- Fe3Sn in Fm-3m, #225, in the ferromagnetic phase: DFT-r2SCAN volume 13.7 Å³ per atom [measured: Fe3Sn (P63/mmc): volume 13.98 Å³/atom (diffraction)]
- BaSrZn2Ge2 in P-6m2: MACE-MPA-0 (machine-learned potential) (remark: without LO-TO splitting) highest phonon wavenumber at q = 0 (without LO–TO splitting) 167 cm⁻¹
- ordered ScIn0.5Al0.5O3 in R3, #146, biaxial ε_∥ = -1%, (0001) plane: SevenNet-0 (machine-learned potential) volume 11.2 Å³ per atom
- Ta2PdSe6, sheet, +1.6% uniaxial strain in its plane, at right angles to a shortest lattice vector: DFT-PBEsol calculated bandgap 0.00 eV
- MoSe2, ultrathin sheet: DFT-PBE (remark: without LO-TO splitting) highest phonon wavenumber at q = 0 (without LO–TO splitting) 344 cm⁻¹
- WSnTe4 in P3m1, #156: DFT (LDA) (remark: doubtful: it includes the strain energy of another functional's geometry) formation energy from the elements 0.18 eV per atom
- θ-Al2O3 in C2/m, -1% uniaxial strain along [001]: PET-OMAD-S (machine-learned potential) strain energy 0.876 meV atom⁻¹, σ_uniaxial (tensile > 0) -3.017 GPa
- Pb4S2SeTe in Pm, +0.75% biaxial strain in the (100) plane: DFT (LDA) strain energy 0.700 meV atom⁻¹, average in-plane normal stress (+ tensile, − compressive) 0.527 GPa
- ordered W0.5Mo0.5STe in P3m1, #156, biaxial ε_∥ = -2%, (0001) plane: PET-OMAD-S+D3(BJ) (machine-learned potential) strain energy 11.02 meV atom⁻¹, average in-plane normal stress (+ tensile, − compressive) -4.835 GPa
- ordered AlP0.2As0.2Sb0.6 in R3m, #160: DFT-r2SCAN direction-averaged hole mass m_h (harmonic mean) 0.246 mₑ
- cubic perovskite CsCdCl3, biaxial ε_∥ = +2%, (001) plane: DFT-PBEsol density 4.022 g/cm^3, average nearest-neighbour interatomic distance 2.831 Å, minimum distance from Cl to its nearest neighbors 2.572 Å, longest Cl–X distance (X = first-shell neighbor) 2.656 Å, strain perpendicular to the (001) plane -1.251 % [measured: unstrained CsCdCl3 (P63/mmc): density 3.96 g/cm³ (single crystal, measured density)]
- ordered Hf0.5Ti0.5NbN2 in P2/m, #10: PET-MAD-S 1.6 (machine-learned potential) bulk modulus K 247 GPa
- diamond (C): DFT-PBEsol volume 5.6 Å³ per atom [measured: volume 5.67 Å³/atom (diffraction)]
- Al5P4As in R3m: GFN1-xTB (tight binding) volume 21.5 Å³ per atom
- 10H-ZnS in P63mc, #186, (10-10) in-plane biaxial strain of +3%, no out-of-plane cell relaxation: DFT-PBE strain energy 17.27 meV atom⁻¹, average in-plane normal stress (+ tensile, − compressive) 4.287 GPa
- β-Li3N in P63/mmc: DFT-PBEsol lattice parameter a 3.524 Å, lattice constant c 6.270 Å, density 1.716 g/cm^3, average nearest-neighbour interatomic distance 2.042 Å [measured: a = 3.552, c = 6.311 Å (β); Li3N (P6/mmm): density 1.27 g/cm³]